First-principles data

the study of a defect (r2SCAN, against HSE06's band edges, with one trapped carrier's self-interaction removed) predicts that interstitial Na in BaPrAlTiO6 (P21/m) has a defect's formation energy in mid-gap, under the growth that favours it of 3.11 eV and a mid-gap cost of interstitial Na from its element of 3.11 eV. r²SCAN predicts that FeNi₂Te (I4/mmm) has a bulk modulus of 34 GPa. HSE predicts that KLiO (P6₃/mmc) has a magnetic moment of 0.00 μB per atom. r²SCAN gives Li₃Cu₄O₈ (P1̄) a formation energy of -1.03 eV per atom. r²SCAN predicts that HoScOs₄ (101̄3) (P6₃mc) has a surface energy of 2.43 J/m². r2SCAN+rVV10 predicts that Cd₂RuCl₆ (R3̄) has a formation energy of -1.16 eV per atom. r2SCAN+rVV10 predicts that Mg3HgSe4 (P-43m) has a density of 4.58 g/cm³, an energy above competing phases of 31 meV/atom and a cohesive energy of 3.26 eV/atom. r²SCAN predicts that ZnSc₅Nb₆O₂₄ (P1̄) has a bulk modulus of 172 GPa. HSE predicts that Ca₃MnN₃ (R3̄c) has a theoretical band gap of 0.00 eV. r²SCAN gives Rb₂Hf₂O₅ (C2/m) a magnetic moment of 0.00 μB per atom. r²SCAN predicts that ThCo (Pm3̄m) has a volume of 21.9 Å³ per atom. In experiments on ThCo (Cmcm), the volume is 21.16 Å³/atom (diffraction). r²SCAN predicts that GaAl₇O₁₂ (R3̄) has a density of 4.33 g/cm³, an energy above competing phases of 8 meV/atom and a cohesive energy of 6.25 eV/atom. r²SCAN gives Hf₅BN₄ (001) (I4/m) (remark: on (001), O next to Hf, H to B and Hf) a barrier to splitting adsorbed H2O in r2SCAN of 0.21 eV, an energy of H2O's fragments side by side in r2SCAN of -1.85 eV and a transition-state energy for splitting H2O in r2SCAN of -0.62 eV. HSE06+D3 predicts that TlIn₂O₃(OH)₃ (Pmn2₁) has a volume of 10.2 Å³ per atom. r²SCAN predicts that Pr₆Dy₉H₄O₁₅F₁₁ (Cm) has a bulk modulus of 137 GPa. r²SCAN predicts that Zr₁₉Te₂₁ (101̄0) (P31m) has a surface energy of 0.90 J/m².